Computed values

Experiment gives unstrained Nb3Sn (Pm-3n) a volume of 18.49 Å³/atom (diffraction). Within MACE-MPA-0 (machine-learned potential), A15 triniobium tin (space group Pm-3n) (uniaxial [001] strain of -0.8%) is found to have a cell volume per atom of 18.9 Å³ per atom.